Calculated properties

AlCuRu2 (Pmm2) / MACE-MPA-0 (machine-learned potential) / frequency of the lowest Γ-point optical mode (negative values denote imaginary frequencies): 84.76 cm^-1
cubic SrCl2 / PBEsol (remark: without LO-TO splitting) / highest Γ-point phonon frequency: 180 cm^-1
Be2CaSb2 (P-3m1) / PBEsol (remark: doubtful: the gap is so narrow that the bands may be inverted) / m_e*: 0.33 m_0
w-BN, external pressure of 5 GPa / PBEsol / m_e*: 0.41 m_0
rock-salt TiN (Fm-3m), at 1.5 GPa / PBE / density of states N(E) averaged over approximately E_F ± 0.2 eV: 0.405 states/eV per atom / Fermi-surface average of v_F: 7.270 10⁵ m/s / direction-averaged Drude plasma frequency: 7.908 eV / orientation-averaged ρλ product: 5.941 10⁻¹⁶ Ω m² [measured: TiN (Fm-3m) at ambient pressure: plasma energy = 7 eV]
ordered Ta0.5Nb0.5 (Pm-3m) / LAK / calculated E_gap: 0.00 eV
Bi2Mg2Cd (P-3m1) / PBEsol (remark: without LO-TO splitting) / highest Γ-point phonon frequency: 202 cm^-1
Mg3ZnO4 (P4/mmm), -0.8% biaxial strain in the (001) plane / LDA / calculated E_g^dir: 3.588 eV
rock-salt LiCl (Fm-3m), under biaxial strain of +3.6% in the (001) plane / HSE06@PBE / calculated E_gap: 7.52 eV [measured: unstrained LiCl (rock salt, Fm-3m): band gap = 9.4 eV (mostly low-temperature values)]
D022 Ga3Nb / PBEsol / Debye temperature from elastic constants: 458.0 K
TiSi (Fm-3m) / r2SCAN / density of states N(E) averaged over approximately E_F ± 0.2 eV: 0.242 states/eV per atom / Fermi-surface average of v_F: 3.709 10⁵ m/s / direction-averaged Drude plasma frequency: 2.127 eV / orientation-averaged ρλ product: 42.79 10⁻¹⁶ Ω m²
rhombohedral AlLaO3 (R-3c), external pressure of 12 GPa / r2SCAN / calculated E_g^dir: 4.330 eV [measured: AlLaO3 (perovskite, R-3c) at ambient pressure: band gap = 5.6 eV]
Li2CN2 (I4/mmm) / WC / atomic volume: 11.9 A^3/atom [measured: volume = 11.78 Å³/atom (diffraction)]
HfMoC (P3m1) / PBEsol (remark: without LO-TO splitting) / highest Γ-point phonon frequency: 632 cm^-1
magnesite (MgCO3) (R-3c), -0.8% biaxial strain in the (10-10) plane / PBEsol / frequency of the lowest Γ-point optical mode (negative values denote imaginary frequencies): 217.7 cm^-1 / average κ_L at 300 K: 16.83 W/(m·K) / κ_ph(300 K) perpendicular to the c axis: 16.79 W/(m·K) / c-axis lattice thermal conductivity at 300 K: 16.91 W/(m·K) / mean κ_lat of the monoisotopic crystal at T = 300 K: 17.18 W/(m·K) [measured: unstrained MgCO3 (magnesite, R-3c): thermal conductivity = 5.83 W/(m K) (polycrystal, 298 K, average over crystal orientations), thermal conductivity = 5.83 W/(m K) (polycrystal, 298 K)]
ordered Ga0.75Al0.25P (P-4m2) / PBE0 / calculated E_g^dir: 2.969 eV
SiC (P3m1), -2% uniaxial strain along [1-100] / PBEsol / average lateral strain: 0.301 %
double perovskite InBa2SbO6 / SevenNet-l3i5 (machine-learned potential) / atomic volume: 14.8 A^3/atom
B3 ZnO, under biaxial strain of -1.2% in the (001) plane / PBEsol / total energy per atom referenced to zero strain: 1.132 meV/atom / average of the two in-plane principal stresses (tension taken as positive): -1.226 GPa
B2NP (P-4m2), under uniaxial strain of -0.5% in the [001] direction / GFN1-xTB (tight binding) / calculated E_g^dir: 3.319 eV
ordered Cs0.25Rb0.75F (Pm-3m) / PBEsol / crystallographic density D_x: 4.141 g cm⁻³ / ⟨d_NN⟩: 2.857 angstrom / length of lattice vector a: 5.714 angstrom / average bond length from Cs to its 6 closest atoms: 2.857 angstrom / average bond length from Rb to its 6 closest atoms: 2.857 angstrom
Ag2AuSb (P3m1) / RPBE / density of states N(E) averaged over approximately E_F ± 0.2 eV: 0.348 states/eV per atom
rock-salt RbCl (Fm-3m) / PBEsol / length of lattice vector a: 6.546 angstrom / crystallographic density D_x: 2.863 g cm⁻³ / ⟨d_NN⟩: 3.273 angstrom [measured: a = 6.553 Å (rock-salt), density = 2.8 g/cm³ (cubic, given as specific gravity)]
cubic Ca3PCl3, under biaxial strain of +3% in the (001) plane / HSE06@PBE / calculated E_g^dir: 2.935 eV
ordered Ge0.5Si0.5O2 (I-4) / PBE / m_e*: 0.57 m_0
ordered AlP0.5Sb0.5 (R3m) / PET-OMAD-S (machine-learned potential) / incompressibility: 64 GPa
rock-salt NaF / PBEsol / atomic volume: 12.5 A^3/atom [measured: volume = 12.44 Å³/atom (303 K, diffraction)]
ordered Sn0.75Si0.25O2 (Immm) / SCAN / atomic volume: 11.0 A^3/atom
CaLi3 (Pm-3m) / r2SCAN / density of states N(E) averaged over approximately E_F ± 0.4 eV: 0.675 states/eV per atom
ZnSe, under biaxial strain of +2% in the (110) plane / PET-MAD-S 1.6 (machine-learned potential) / total energy per atom referenced to zero strain: 6.785 meV/atom / average of the two in-plane principal stresses (tension taken as positive): 2.316 GPa
GaB3P4 (P-43m) / PBEsol / incompressibility: 139 GPa
Ti2AlC MAX phase (P63/mmc) / SevenNet-0 (machine-learned potential) / atomic volume: 14.0 A^3/atom